crystal	space group	functional	K_0 [GPa]	experiment
MgInF6	Fm-3m	GGA-PBEsol	68	-
CaO	P63/mmc	PET-OMAD-S (machine-learned potential)	110	CaO (Fm-3m): bulk modulus 117 GPa
HfRuBr6	P-31m	rVV10	18	-
NaAgF2	P21/m	GGA-PBEsol	63	-
Cd3Ga3As3SeS2	Cm	SevenNet-0 (machine-learned potential)	49	-
NbTi2AlB	P4/mmm	HSEsol	164	-
Ti3MoSi2Ge2	Pmm2	PET-OMAD-S (machine-learned potential)	143	-
WVRh6	P-6m2	MACE-MPA-0 (machine-learned potential)	293	-
ReMoSSe3	P3m1	rVV10	47	-
Na3LiSr2Se4	Cm	PET-MAD-S 1.6 (machine-learned potential)	32	-
Y4As3Sb	Cmmm	HSE06	76	-
Sc2IrAg	P4/mmm	GGA-PBEsol	118	-
SrNiSi	P4/nmm	GGA-PBEsol	30	-
ordered ScSb0.75As0.25	Pm-3m	PET-OMAD-S (machine-learned potential)	74	-
Ti3Ru4Cu	R-3m	GGA-PBEsol	233	-
Rb2OsO2F4	C2/m	SevenNet-l3i5 (machine-learned potential)	21	-
MoSi2C3	Imm2	GGA-PBEsol	216	-
IrNiGe4	P4/mmm	GGA-PBEsol	140	-
MgYPd4	F-43m	HSE06	124	-
WTiC2	P31m	HSE06	262	-
LuZrZnCd	I4/mmm	HSE12s	81	-
Sc2NiTl	P4/mmm	MACE-MPA-0 (machine-learned potential)	76	-
VNb	Fd-3m	r²SCAN	179	VNb (alloy, Im-3m): bulk modulus 153.8 GPa (from elastic constants measured by in-situ neutron diffraction)
BaOs2O6	P-31m	r²SCAN	99	-